Calculated properties

orthorhombic BaCa2O3 in Immm, orthorhombic by r2SCAN meta-GGA => atomic volume 17 Å3/atom
rhombohedral CdSe in R3m, rhombohedral, -2% uniaxial strain along [1-100] by PET-MAD-S 1.6 (machine-learned potential) => atomic volume 29 Å3/atom [observed: unstrained CdSe (P63mc): volume 28.05 Å³/atom (diffraction)]
cubic NiF3 in Pm-3m, cubic by DFT (PBEsol) => atomic volume 13 Å3/atom
trigonal TaPt2S3Se3 in P3m1, trigonal by rVV10 => atomic volume 21 Å3/atom
triclinic TaNbAsP3 in P1, triclinic by HISS => atomic volume 16 Å3/atom
trigonal Mg2YLu2In in P3m1, trigonal by DFT (PBEsol) => atomic volume 25 Å3/atom
tetragonal SnGe7C2 in I-4m2, tetragonal, +1% biaxial strain in the (100) plane by HSE06 hybrid DFT => atomic volume 19 Å3/atom
orthorhombic LuTi2Al2Ga2 in Imm2, orthorhombic by r2SCAN meta-GGA => atomic volume 17 Å3/atom
tetragonal TiFeNiSi2 in I-4m2, tetragonal by MACE-MPA-0 (machine-learned potential) => atomic volume 13 Å3/atom
Ni3Sn in I4/mmm by PET-OMat-S (machine-learned potential) => atomic volume 13 Å3/atom [observed: Ni3Sn (Fm-3m): volume 13.37 Å³/atom (diffraction)]
Sr2CN2F2 in P-3m1, -0.5% uniaxial strain along [1-100] by DFT (PBEsol) => atomic volume 16 Å3/atom
Sr2Au2ZnSi5 in Amm2, +0.5% uniaxial strain along [100] by HSE06 hybrid DFT => atomic volume 20 Å3/atom
orthorhombic NbVB4 in Pmmm, orthorhombic, 1 + 1 superlattice by MS2 => atomic volume 9 Å3/atom
monoclinic La2HfZrO7 in Cm, monoclinic, at 15 GPa by r2SCAN meta-GGA => atomic volume 13 Å3/atom
cubic ScIrRhGa in F-43m, cubic by r2SCAN meta-GGA => atomic volume 15 Å3/atom
tetragonal SrNi2Si2 in I4/mmm, tetragonal by DFT (PBEsol) => atomic volume 16 Å3/atom
orthorhombic InAl3P2SbAs in Amm2, orthorhombic, at 3 GPa by r2SCAN meta-GGA => atomic volume 23 Å3/atom
Mn2Fe3 in C2/m by MEAM (force field) => atomic volume 12 Å3/atom
triclinic MnScAlS2Se2 in P1, triclinic by PET-OMat-S (machine-learned potential) => atomic volume 26 Å3/atom
4H-ZnS in P6_3mc, hexagonal, +0.5% uniaxial strain along [0001] by Stillinger-Weber (force field) => atomic volume 20 Å3/atom [observed: unstrained ZnS (4-layer polytype, P63mc): volume 19.81 Å³/atom (diffraction)]
tetragonal TaPt2Al in P4/mmm, tetragonal by HISS => atomic volume 15 Å3/atom
MgBeGe2P4 in I-4, -3.6% biaxial strain in the (001) plane by CHGNet 0.3.0+D3(BJ) (machine-learned potential) => atomic volume 19 Å3/atom
rhombohedral ZrSHCl in R3m, rhombohedral, -1.2% uniaxial strain along [1-100] by HSE06+D3(BJ) => atomic volume 16 Å3/atom
tetragonal B4CO4 in I-4, tetragonal, at 10 GPa by r2SCAN meta-GGA => atomic volume 6 Å3/atom